First-principles data

Crystal  Symmetry  System  experiment  Method  Remark  Result
Ge2Sc2Te5  P-3m1  uniaxial [0001] strain of -2.4%  -  vdW-DF  -  calculated smallest direct gap 0.616 eV
LuAlNb2O8  Cm  -  -  MACE-MPA-0 (machine-learned potential)  -  formation energy -3.06 eV per atom
YGa3  Pm-3m  at 10 GPa  -  PET-OMAD-S (machine-learned potential)  without LO-TO splitting  highest zone-center phonon frequency 249 cm⁻¹
Al2NP  R3m  (0001) in-plane biaxial strain of +3%  -  MACE-MPA-0 (machine-learned potential)  -  volume 15.9 Å³ per atom
B3CCr3V  Amm2  -  -  r²SCAN  -  density of states within about 0.2 eV of the Fermi level 0.605 states/eV per atom
CrGe2Si2W  Amm2  +3% equibiaxial strain in (001), other strain components zero  -  PBE  -  energy relative to the unstrained cell 31.02 meV/atom; mean in-plane stress, positive in tension 11.28 GPa
cubic rubidium lead iodide  Pm-3m  -  -  PBE+SOC  -  shear modulus (Hill average) 5.97 GPa; Young's modulus (Hill average) 15.75 GPa; elastic constant C11 34.53 GPa; elastic constant C12 4.41 GPa; elastic constant C44 2.85 GPa
rhombohedral lanthanum gallate  -  (0001) in-plane biaxial strain of +1.5%  -  PBEsol  -  energy relative to the unstrained cell 5.663 meV/atom; mean in-plane stress, positive in tension 5.345 GPa
orthorhombic platinum monogermanide  -  -  formation enthalpy -91 kJ/mol, or -0.47 eV per atom (by direct synthesis calorimetry)  PBE  -  formation energy -0.48 eV per atom
GaAl4As5  R3m  -  -  LDA  -  volume 22.3 Å³ per atom
Hf2IrSi4Ti  Pm  uniaxial [010] strain of -2.25%  -  r²SCAN  -  longest distance from Ti to its first shell of neighbours 2.837 Å; mean transverse strain 1.020 %
spinel MnO4Rh2  -  sheared by +4.5% between the [001] and [110] axes  -  PBE  -  net magnetic moment 0.00 μB per atom
calcium chloride (CaCl2)  -  nanosheet  -  LDA  -  electron affinity 2.81 eV
α-nickel(II) sulfide  P63/mmc  (0001) in-plane biaxial strain of +1.2%  -  LDA  -  density of states within about 0.2 eV of the Fermi level 0.620 states/eV per atom; mean Fermi velocity 3.692 10⁵ m/s; energy relative to the unstrained cell 2.905 meV/atom; mean in-plane stress, positive in tension 3.033 GPa
kappa-alumina  -  (010) in-plane biaxial strain of -1.2%  -  PBE  doubtful  hole mass (harmonic mean over directions) 2.574 m_e
rhombohedral KNbO3  R3m  -2.4% uniaxial strain along [11-20], other dimensions held  -  GW (G₀W₀@PBE)  -  calculated band gap 3.51 eV
GeO4Si  F-43m  -  -  BLYP  -  mean electron effective mass 0.49 electron masses
LuO3Y  P63/mmc  uniaxial [0001] strain of -1.2%  -  MACE-MPA-0 (machine-learned potential)  -  energy relative to the unstrained cell 1.131 meV/atom; uniaxial stress, positive in tension -2.040 GPa
GeO8Si3  C2/m  -  -  PBEsol  -  lattice constant a 8.492 Å; lattice constant b 5.467 Å; lattice constant c 4.258 Å; density 4.785 g/cm³; mean distance to the nearest neighbour 1.778 Å; β of the conventional cell 90.45 °
NbTe2  -  sheet  -  LDA  -  density of states within about 0.2 eV of the Fermi level 1.203 states/eV per atom; mean in-plane Young's modulus of the sheet 28.75 N/m
BaCaTi2O6  P4mm  -  -  MACE-MPA-0 (machine-learned potential)  -  shear modulus (Hill average) 48.54 GPa; Young's modulus (Hill average) 121.5 GPa; elastic constant C11 290.6 GPa; elastic constant C12 66.65 GPa; elastic constant C13 66.60 GPa; elastic constant C33 50.83 GPa
Mn2MoO7Sn  Cm  -  -  LDA  -  lattice constant a 6.686 Å; lattice constant b 8.550 Å; lattice constant c 5.299 Å; density 4.935 g/cm³; mean distance to the nearest neighbour 1.884 Å; β of the conventional cell 104.1 °
MoNb  Cmm2  (001) in-plane biaxial strain of -1.5%  -  PBEsol  -  density of states within about 0.2 eV of the Fermi level 0.618 states/eV per atom; energy relative to the unstrained cell 8.398 meV/atom; mean in-plane stress, positive in tension -5.475 GPa
GeO8SiSnTi  Imm2  -  -  SevenNet-l3i5 (machine-learned potential)  without LO-TO splitting  highest zone-center phonon frequency 788 cm⁻¹
CoIrMoNi  Pmmm  -  -  SevenNet-l3i5 (machine-learned potential)  -  formation energy -0.08 eV per atom
cinnabar (mercury sulfide)  P3221  (10-10) in-plane biaxial strain of -2.25%  unstrained HgS (P3221): band gap 2.0 eV  PBE+D3(BJ)  doubtful  calculated band gap 1.09 eV
strontium (Sr)  Fm-3m  -  bulk modulus 11.83 GPa (isothermal, piston-cylinder compression)  PBEsol  doubtful: differences from other cells or methods may come from unequal k-meshes, smearings or other settings  bulk modulus 13 GPa
InAuO  Cmme  -  -  PBEsol  -  density of states within about 0.2 eV of the Fermi level 0.093 states/eV per atom
matlockite-type SrFBr  P4/nmm  +1.8% shear strain between [001] and [110]  -  MACE-MPA-0 (machine-learned potential)  doubtful: it relaxed to a cell whose proportions differ from the given one's by over 8%  energy relative to the unstrained cell 0.474 meV/atom; shear stress 0.361 GPa
4H-silicon carbide  -  under an applied pressure of 9 GPa  SiC (R3m) at ambient pressure: volume 10.36 Å³/atom (diffraction)  PBE  -  volume 10.1 Å³ per atom
BiCuS2  P3m1  under an applied pressure of 2 GPa  -  PBE  -  density of states within about 0.2 eV of the Fermi level 0.572 states/eV per atom; mean Fermi velocity 4.012 10⁵ m/s
Mo4S3Se4Te  P3m1  -  -  r2SCAN+D3(BJ)  -  volume 20.0 Å³ per atom